Calculated properties

Compound & Symmetry & Case & Method & Remark & Result & measured \\
\hline
HgTe & P42/mnm & +1.5% biaxial strain in the (001) plane & HSE & - & calculated energy band gap 0.0 eV & unstrained HgTe (phase not stated): band gap 0.0 eV (zero-gap material) \\
chalcopyrite MgSiN2 & I-42d & at 5 GPa & GGA-PBEsol & - & min. optical phonon freq. at Γ (imag. as negative) 298.7 cm-1; average lattice thermal conductivity at 300 K 64.00 W/m-K; lattice thermal conductivity perpendicular to the c axis at 300 K 67.05 W/m-K; c-axis component of the lattice thermal conductivity tensor at 300 K 57.91 W/m-K; mean phonon thermal conductivity κ$_{ph}$ at 300 K, excluding phonon-isotope scattering 68.12 W/m-K & MgSiN2 (Pna21) at ambient pressure: thermal conductivity 23 W/(m K) (polycrystal, 300 K), thermal conductivity 21.9 W/(m K) (ceramic) \\
Zn$_{2}$SiO$_{4}$ phase II & - & at 3 GPa & r²SCAN & - & min. optical phonon freq. at Γ (imag. as negative) 97.77 cm-1; direction-averaged optical dielectric constant 3.213; mean long-wavelength refractive index 1.792; birefringence Δn (n$_{e}$ − n$_{o}$) -0.021 & Zn2SiO4 (willemite, R-3) at ambient pressure: size of the birefringence 0.03 (at 589 nm); Zn2SiO4 (β) at ambient pressure: refractive index 1.7 (at 589 nm, mean index) \\
CaCd$_{3}$F$_{8}$ (calcium cadmium fluoride) & No. 221 & - & PET-OMAD-S (machine-learned potential) & - & V/N 13 Å3/atom & - \\
In$_{4}$NSbAs$_{2}$ & No. 25 & - & r²SCAN & - & highest Γ-point phonon frequency of the simulation cell 483.6 cm-1; formation energy referenced to the Pmm2 phases of In$_{4}$NSb$_{3}$ and In$_{4}$NAs$_{3}$ -1.926 meV atom⁻¹ & - \\
ordered NbSe$_{1.75}$S$_{0.25}$ & No. 160 & - & r2SCAN+D3(BJ) & - & D$_{calc}$ 6.076 g cm⁻³; average nearest-neighbour interatomic distance 2.539 angstrom; a-axis length 6.901 angstrom; lattice parameter c 19.01 angstrom; average nearest-neighbor distance around Se (CN = 3) 2.603 angstrom; average nearest-neighbor distance around S (CN = 3) 2.444 angstrom & - \\
ordered Ti$_{0.5}$Zr$_{0.5}$ & No. 11 & on the lattice of TiTa & HSE & - & calculated energy band gap 0.0 eV & - \\
YLu$_{3}$Sb$_{2}$Te$_{2}$ & No. 8 & - & optB88-vdW & doubtful: it includes the strain energy of another functional's geometry & E$_{form}$ -1.2 eV/atom & - \\
intermetallic Mn$_{2}$Co$_{3}$Al & No. 65 & +0.75% biaxial strain in the (100) plane & r2SCAN+rVV10 & - & V/N 11 Å3/atom & - \\
LiAgAl$_{2}$S$_{4}$ (lithium silver aluminum sulfide) & No. 121 & - & vdW-DF2 & - & E$_{form}$ -1.3 eV/atom & - \\
intermetallic MoRu & No. 11 & - & HSE12s+SOC & doubtful & avg. Fermi velocity v$_{F}$ 4.922 10⁵ m/s & - \\
intermetallic Sc$_{2}$IrAg & No. 123 & - & HSE & - & elastic Debye temperature θ$_{D}$ 314.2 K & - \\
Rb$_{2}$CdF$_{4}$ (rubidium cadmium fluoride) & No. 139 & +0.8% biaxial strain in the (001) plane & r2SCAN+D3(BJ)-ATM & without LO-TO splitting & maximum zone-center phonon frequency (no LO-TO splitting) 417 cm-1 & - \\
AuSbO$_{4}$ & No. 15 & - & LDA & without LO-TO splitting & maximum zone-center phonon frequency (no LO-TO splitting) 692 cm-1 & - \\
rock-salt InN & No. 225 & -2.4% biaxial strain in the (110) plane, other dimensions held & HSE & - & calculated energy band gap 1.4 eV & unstrained InN (P63mc): band gap 0.7 eV (approximate) \\
PdPt$_{2}$Sb$_{2}$ (palladium platinum antimonide) & No. 166 & +2% uniaxial strain along [1-100], other dimensions held & r²SCAN & - & calculated energy band gap 0.0 eV & - \\